Computed values

HSE06 gives a (110) film of LaYRhCu (about 10 Å thick, with Sc for the outermost La) a computed band gap E_g of 0.00 eV.
HSE06 predicts that the (001) face of Ca8Y in I4/mmm (8.2 Å thick) has an E_vac − E_F of 2.73 eV.
PET-MAD-S 1.6+D3(BJ) (machine-learned potential) gives a silicon-on-arsenic substitution (SiAs) (site 3 of 5) in In4Ga2PAs5 in Pmm2 (1 of 10 replaced) a substitutional energy of 1.59 eV.
r2SCAN predicts that an iron-on-tungsten substitution (FeW) in Ba2WO5 in Pnma (1 of 4 replaced) has a total spin moment m_s of the cell of 4 μB and a maximum spin magnetic moment on a single atom of 2.305 μB.
HSE06 predicts that the (110) face of L21 ScPd2Ga (20.0 Å thick) (remark: doubtful: it includes the strain energy of another functional's geometry) has a surface energy of 1.26 J/m2.
r2SCAN+D3(BJ) gives a neutral missing arsenic atom (VAs) (site 2 of 2) in Hg2AsCl2 in C2/m (supercell size: 40 atoms, reference: pure elements) (remark: doubtful: it includes the strain energy of another functional's geometry) a defect formation energy of 2.08 eV.
HSE06 predicts that an aluminum-on-silicon substitution (AlSi) in langasite-type Ba3Ga3Si2NbO14 (1 of 4 replaced) has a computed largest gap near E_F of 4.639 eV, a computed gap between the highest occupied and lowest unoccupied levels of 0.543 eV, a total spin moment m_s of the cell of 1 μB and a maximum spin magnetic moment on a single atom of 0.613 μB.
r2SCAN predicts that the (311) face of Mn3Pt in Pm-3m (6.5 Å thick) has a magnetization M of 3.26 Bohr magnetons per atom.
PET-MAD-S 1.6 (machine-learned potential) gives CuIn4AlSe8 in P-42m an incompressibility of 33 GPa.
r2SCAN predicts that ordered Mg0.2Cd0.4Hg0.4S in Imm2 has a cell length a of 4.147 Å, a lattice constant b of 4.149 Å, a lattice constant c of 29.13 Å, a calculated density of 5.370 g/cc, an average nearest-neighbour interatomic distance of 2.523 Å and a smallest interatomic separation of 2.456 Å.
TM gives the (010) face of Ni3CuSn3 in Cm (10.1 Å thick) (remark: doubtful: it includes the strain energy of another functional's geometry) a surface energy of 1.44 J/m2.
HSE06 gives a bismuth-on-germanium substitution (BiGe) in K3H2GeNO3 in P-1 (1 of 4 replaced) a cell length a of 6.477 Å, a lattice constant b of 6.780 Å, a lattice constant c of 7.364 Å, an average nearest-neighbor distance at the 4-coordinate dopant site of 2.146 Å and a relative change in mean atomic volume of 3.748 %.
HSE06+D3 predicts that OsHBr2Cl4 in C2/m has a calculated density of 3.781 g/cc, an average nearest-neighbour interatomic distance of 2.055 Å, a cell length a of 6.688 Å, a lattice constant b of 11.03 Å, a lattice constant c of 6.416 Å and a conventional-cell β of 113.9 deg.
HSE06 predicts that P substituting for O (site 1 of 4) in Hf3SnO8 in P2 (1 in 16) has a cell length a of 4.789 Å, a lattice constant b of 6.054 Å, a lattice constant c of 5.380 Å, an average nearest-neighbor distance at the 3-coordinate dopant site of 2.287 Å and a relative change in mean atomic volume of 6.602 %.
r2SCAN gives antifluorite beryllium carbide an electron effective mass m* of 0.29 m0.
PBEsol gives a neutral tin-on-silicon antisite defect (SnSi) (site 4 of 5) in SnSi5C3Ge3 in Pmm2 (48-site supercell) a D(E) averaged from about 0.4 eV below to about 0.4 eV above E_F of 0.140 states/eV per atom.
r2SCAN gives the (001) face of PbTe2 in Pa-3 (15.3 Å thick) an average nearest-neighbour interatomic distance of 2.861 Å, a geometric slab thickness excluding atomic radii of 12.98 Å and a smallest interatomic separation of 2.749 Å.
HSE06 gives the (100) face of SrScSn in P4/nmm (4.8 Å thick) a computed band gap E_g of 0.00 eV.
r2SCAN gives ErCuSi in P6_3/mmc (remark: doubtful: the cells may be in different spin or electronic states, so their differences needn't come from the stated change) a D(E) averaged from about 0.4 eV below to about 0.4 eV above E_F of 1.449 states/eV per atom, a spin polarization near E_F of -76.78 % and a maximum spin magnetic moment on a single atom of 2.850 μB. As measured, it has an ordered moment of 9.1 μB (for Er, neutron powder diffraction).
PBEsol predicts that ordered In0.125Ga0.125Al0.75Sb in Cm has an electron effective mass m* of 0.09 m0.
mTASK predicts that a neutral Cu vacancy in BaMgCuAs2 in I-4m2 (25-atom cell) has a D(E) averaged from about 0.4 eV below to about 0.4 eV above E_F of 0.498 states/eV per atom.
HSE06 gives CsMgH3 in R-3m (remark: doubtful: it includes the strain energy of another functional's geometry) a heat of formation of -0.27 eV atom⁻¹.
PBEsol gives a germanium-on-silicon substitution (GeSi) (3-fold site) in LaPtSi2 in C2/c (1 of 16 replaced) a substitutional energy of 0.04 eV.
r2SCAN predicts that a zirconium-on-tantalum substitution (ZrTa) (3-fold site) in Ta2NbN3 in P-6 (1 of 12 replaced) has a substitutional energy of -0.82 eV.
WC gives the (010) surface of ZnSn4 in Ccce (11.8 Å film) (remark: doubtful: it includes the strain energy of another functional's geometry) a surface energy of 0.54 J/m2.
r2SCAN predicts that Hf2PtSi3 in Fmmm has a D(E) averaged from about 0.4 eV below to about 0.4 eV above E_F of 0.291 states/eV per atom.
r2SCAN predicts that the (100) surface of Al6PAs5 in C2 (12.0 Å film) has an E_vac − E_CBM of 4.25 eV.
optB86b-vdW predicts that the (100) face of YGe in Pnma (7.9 Å thick) has a D(E) averaged from about 0.2 eV below to about 0.2 eV above E_F of 0.777 states/eV per atom.
HSE06 gives TiTa in P4/mmm a D(E) averaged from about 0.4 eV below to about 0.4 eV above E_F of 1.325 states/eV per atom.
HSE06+D3 gives a 2D form of Bi2OS2 in C2/m (2L) an E_vac − E_VBM of 5.73 eV.
r2SCAN+SOC gives a neutral In-on-La antisite in La6In2C in Fm-3m (36-atom cell, from the pure elements) (remark: doubtful: it includes the strain energy of another functional's geometry) a defect formation energy of 0.10 eV.
PET-OMat-S (machine-learned potential) predicts that a neutral missing aluminum atom (VAl) in MnAlSi in Pnma (supercell size: 24 atoms, reference: pure elements) has a defect formation energy of 2.03 eV.